Calculated properties

[DFT (LDA)] UNi2P2 (I4/mmm), (100) surface, 7.4 Å film: density of states within about 0.2 eV of the Fermi energy = 1.496 states/eV per atom, spin polarization P close to the Fermi level = 46.82 %, highest spin magnetic moment among all atomic sites = 2.002 μ_B
[BEEF-vdW] plutonium monobismuthide (Fm-3m, cubic) (remark: not the ground state): density of states within about 0.2 eV of the Fermi energy = 3.157 states/eV per atom, avg. Fermi velocity v_F = 0.972 10⁵ m/s, spin polarization P close to the Fermi level = 90.97 %, highest spin magnetic moment among all atomic sites = 5.155 μ_B [measured: ordered moment 0.5 μB (for Pu)]
[hybrid DFT (HSE06)] Ru2YGeSi(100) surface (I4mm, tetragonal), film thickness 8.3 Å: density of states within about 0.2 eV of the Fermi energy = 0.491 states/eV per atom
[hybrid DFT (HSE06)] Pt2GeSi2(010) surface (P21/m, monoclinic), film thickness 7.2 Å: density of states within about 0.2 eV of the Fermi energy = 0.419 states/eV per atom
[DFT (LDA)] Ti6C2N (P42/mnm), (101) surface, 8.7 Å film: density of states within about 0.2 eV of the Fermi energy = 0.805 states/eV per atom
[HISS] YAlC (Cmcm), (110) surface, 13.0 Å film: density of states within about 0.2 eV of the Fermi energy = 0.302 states/eV per atom
[r²SCAN+SOC] ZrPdIn2 (Cmcm), (001) surface, 6.9 Å film: density of states within about 0.2 eV of the Fermi energy = 0.775 states/eV per atom
[AM05] Pt2CoZr (I4/mmm, tetragonal): density of states within about 0.2 eV of the Fermi energy = 0.884 states/eV per atom, avg. Fermi velocity v_F = 2.543 10⁵ m/s, spin polarization P close to the Fermi level = -57.47 %, highest spin magnetic moment among all atomic sites = 1.359 μ_B
[r²SCAN+SOC] Al4CuPdCa2(010) surface (Amm2, orthorhombic), film thickness 6.2 Å: density of states within about 0.2 eV of the Fermi energy = 0.696 states/eV per atom
[HISS] ScCuGe (P-62m), (10-10) surface, 22.3 Å film: density of states within about 0.2 eV of the Fermi energy = 0.105 states/eV per atom
[hybrid DFT (HSE06)] LaNiAs2 (P4/nmm), (100) surface, 5.9 Å film: density of states within about 0.2 eV of the Fermi energy = 0.563 states/eV per atom
[DFT (LDA)] Ta4C2N(11-20) surface (R-3m, rhombohedral), film thickness 7.8 Å: density of states within about 0.2 eV of the Fermi energy = 0.587 states/eV per atom
[r²SCAN+SOC] AgAu2RhMg4 (R-3m, rhombohedral): density of states within about 0.2 eV of the Fermi energy = 0.317 states/eV per atom
[WC] NiTa(001) surface (P4/nmm, tetragonal), film thickness 17.3 Å: density of states within about 0.2 eV of the Fermi energy = 0.777 states/eV per atom
[DFT-PBEsol] ScNbP (Pnma), (010) surface, 7.1 Å film: density of states within about 0.2 eV of the Fermi energy = 0.880 states/eV per atom
[HSEsol] AlZn3Ca(100) surface (I4mm, tetragonal), film thickness 10.4 Å: density of states within about 0.2 eV of the Fermi energy = 0.397 states/eV per atom
[hybrid DFT (HSE06)] Hf2ZnSi (P21/m), (110) surface, 8.9 Å film: density of states within about 0.2 eV of the Fermi energy = 0.461 states/eV per atom
[r²SCAN+SOC] La2NBi(100) surface (P4/nmm, tetragonal), film thickness 7.2 Å: density of states within about 0.2 eV of the Fermi energy = 0.279 states/eV per atom
[HSEsol] Rh3CuZn2, (010) film, about 13 Å thick ({110} on the underlying cubic axes): density of states within about 0.2 eV of the Fermi energy = 0.573 states/eV per atom
[HSE12] VSn2 (P6222): density of states within about 0.2 eV of the Fermi energy = 0.310 states/eV per atom, spin polarization P close to the Fermi level = -31.71 %, highest spin magnetic moment among all atomic sites = 2.009 μ_B
[HISS] Ag5Pt, (10-10)-oriented film, ~13 Å slab cut parallel to {11-20} of the hexagonal parent structure, with Au occupying the outermost Ag sites: density of states within about 0.2 eV of the Fermi energy = 0.232 states/eV per atom
[mBEEF] Na (Im-3m): density of states within about 0.2 eV of the Fermi energy = 0.459 states/eV per atom, avg. Fermi velocity v_F = 10.88 10⁵ m/s
[DFT (r2SCAN)] Pd6NiAl2 (Fmmm), (010) surface, 10.3 Å film: density of states within about 0.2 eV of the Fermi energy = 0.660 states/eV per atom
[DFT (r2SCAN)] AuPt2Sr6(11-20) surface (P-31m, trigonal), film thickness 7.4 Å: density of states within about 0.2 eV of the Fermi energy = 0.616 states/eV per atom